First-principles data

According to HSE, In5HfLu2 [Cmmm] has a calculated band gap of 0.0 eV.
At the HSE level, the (11-20) surface of CoNi3Cu2 [P3m1] (6.2 Å film) shows a calculated band gap of 0.0 eV.
At the HSE level, NaHClBr [Cm] shows a calculated band gap of 5.7 eV.
According to HSE, InGa4AsSb4 [R3m] has a calculated band gap of 0.0 eV.
At the HSE level, Mo2Ta5 [C2/m] shows a calculated band gap of 0.0 eV.
According to HSE03, the (101) surface of scheelite-type BiLiF4 (slab thickness = 9.6 Å) has a calculated band gap of 6.1 eV.
According to GGA-PBEsol, BaLaZr2N5 [P4/mmm] has a calculated band gap of 0.0 eV.
According to r²SCAN, the (101) surface of Fe2Ge [I4/mmm] (slab thickness = 11.3 Å) has a calculated band gap of 0.0 eV.
According to HSE12s, Au4RhSc5 [P4/mmm] has a calculated band gap of 0.0 eV.
At the HSE level, the (101) surface of Rh5FeMg4 [P4/mmm] (slab thickness = 9.0 Å) shows a calculated band gap of 0.0 eV.
At the HISS level, the (010) surface of YHOS [P21/m] (9.7 Å film) shows a calculated band gap of 4.4 eV.
According to HISS, Ca2MgWN4 [Pmn21] has a calculated band gap of 4.3 eV.
At the GGA-PBEsol level, CaMgRu2O6 [P312] (remark: not the ground state) shows a calculated band gap of 0.0 eV.
At the HSEsol level, double perovskite NiMnLa2O6 [P21/c] shows a calculated band gap of 2.9 eV. In experiments on it, the band gap is 1.42 eV (monoclinic B-site ordered double perovskite, ceramic, UV-visible absorption).
At the HISS level, the (110) surface of Nb3SiN [Cmcm] (slab thickness = 12.5 Å) shows a calculated band gap of 0.0 eV.
At the r2SCAN+D3(BJ)-ATM level, the (11-20) surface of Cu3Ag [R-3m] (slab thickness = 4.0 Å) shows a calculated band gap of 0.0 eV.
At the HISS+SOC level, the (100) surface of MgRb2Cl2I2 [I4/mmm] (slab thickness = 10.2 Å) shows a calculated band gap of 4.5 eV.
According to BLYP+D3(BJ), the (11-20) surface of BiLi2RbCl6 [R-3] (slab thickness = 13.1 Å) (remark: doubtful: the cells may differ in a second way, such as a distortion that only some of them made, so their differences needn't come from the stated change) has a calculated band gap of 3.0 eV.
According to HISS, the (100) surface of NbNiAs [Pnma] (9.4 Å film) has a calculated band gap of 0.0 eV.
At the HSE level, the (100) surface of Nb2Cu [I4/mcm] (12.5 Å film) shows a calculated band gap of 0.0 eV.
At the HSE level, a (11-20)-oriented film of PdMg3 (roughly 12 Å in thickness, outermost Mg sites occupied by Cd) shows a calculated band gap of 0.0 eV.
According to HSE, Sn2BaCs2S4 [C2/m] has a calculated band gap of 1.4 eV.
According to HISS, the (010) surface of Al2FeLiO6 [C2/m] (slab thickness = 4.2 Å) (remark: not the ground state) has a calculated band gap of 2.5 eV.
According to HSE, the (11-20) surface of GaAuZr4N2 [P-6m2] (slab thickness = 8.1 Å) has a calculated band gap of 0.0 eV.